Calculated properties

[r2SCAN+U] Sr2MnMoO6 in R-3, #148: average volume per atom = 13 Å^3/atom; vs experiment: Sr2MnMoO6 (P21/c): volume = 12.81 Å³/atom (diffraction)
[r2SCAN] Zr2NbN2 in P4/nmm: average volume per atom = 13 Å^3/atom
[DFT (HSE06)] CdNiO2 in R-3m, #166, start: HSE06: HSE06 starting-point band gap for G0W0 = 1.93 eV
[r2SCAN] δ-Ni2Si: occupied Ni d-state mismatch relative to palladium = 0.28 eV
[r2SCAN] HfIr2B2 in Cc: mass per unit volume = 16.22 g/cm³, E_compound − E_competing phases = 37 meV atom⁻¹, energy of cohesion = 7.35 eV/atom
[r2SCAN] Ba3Zn2S5 in P21/m: average volume per atom = 26 Å^3/atom
[G₀W₀@r2SCAN] K2B12H12 in Fm-3, #202: computed minimum direct band gap (G0W0+SOC) = 8.23 eV, lowest direct bandgap relative to the fundamental bandgap (one-shot GW with spin-orbit interaction) = 0.00 eV
[r2SCAN] CdCl2-type NiBr2 in R-3m: mass per unit volume = 4.89 g/cm³, E_compound − E_competing phases = -317 meV atom⁻¹, energy of cohesion = 3.14 eV/atom; vs experiment: density = 5.1 g/cm³, cohesive energy = 2.97 eV per atom
[r2SCAN+rVV10] Pb2MgF6 in R3, #146: ΔE_f = -2.9 eV/atom
[r2SCAN] MgTa2S4 in Pnnm: mass per unit volume = 6.82 g/cm³, E_compound − E_competing phases = -3 meV atom⁻¹, energy of cohesion = 5.59 eV/atom
[r2SCAN+rVV10] Li2Rh3 in Pnma, #62 (remark: the magnetic order is undecided): net magnetization = 0.4 μB/atom
[r2SCAN] LaPd2Ga3 in P6/mmm: mass per unit volume = 8.47 g/cm³, E_compound − E_competing phases = 20 meV atom⁻¹, energy of cohesion = 4.24 eV/atom, total density of states (TDOS) at E_F = 0.385 per eV per atom
[r2SCAN] Pd5Pb3 in C2/c, #15: ΔE_f = -0.3 eV/atom
[r2SCAN+U] FeVMoO7 in P-1, #2: average volume per atom = 23 Å^3/atom
[r2SCANh] alpha-BiTaO4: average volume per atom = 14 Å^3/atom; vs experiment: volume = 13.72 Å³/atom (diffraction)
[r2SCAN] CuZn2(AsO4)2 in P-1, #2: mass per unit volume = 5.03 g/cm³, E_compound − E_competing phases = -17 meV atom⁻¹, energy of cohesion = 4.11 eV/atom; vs experiment: density = 5.23 g/cm³ (stranskiite)
[r2SCAN+rVV10] CsVOF3 in P4bm: highest magnetic moment on any atom = 0.73 μB, magnetisation μ_0M = 0.00 T, energy gain of the FM state over the most stable alternative spin configuration = -10 meV per magnetic atom
[PBE] LaIrAl4Si2 in P4/mmm: net magnetization = 0.0 μB/atom
[r2SCAN] Sc4FeOsTl2 in P4/mmm: net magnetization = 0.1 μB/atom
[r2SCAN] Li3MnO4 in Pmn21 (remark: the magnetic order is undecided): highest magnetic moment on any atom = 1.49 μB, magnetisation μ_0M = 0.28 T, energy gain of the FM state over the most stable alternative spin configuration = 0.0 meV per magnetic atom
[r2SCAN] KNi2F6 in Fm-3m, #225: mass per unit volume = 3.92 g/cm³, E_compound − E_competing phases = 57 meV atom⁻¹, energy of cohesion = 4.03 eV/atom, total density of states (TDOS) at E_F = 0.14 per eV per atom
[G₀W₀@HSE06] Tl4SnTe3 in R-3m, #166, start: HSE06: minimum direct G0W0 band gap (HSE06 starting point) = 0.76 eV, G0W0 offset of the lowest direct gap above the band gap (HSE06 starting point) = 0.39 eV
[HSE06] Ba2Si in Pnma, #62: computed E_g^dir = 0.31 eV
[r2SCAN+U] Tl2CuNiCl6 in P4/mmm, #123: highest magnetic moment on any atom = 1.62 μB, magnetisation μ_0M = 0.00 T, spin polarization ratio at the Fermi energy (absolute value) = 0.0 %, energy gain of the FM state over the most stable alternative spin configuration = -13.2 meV per magnetic atom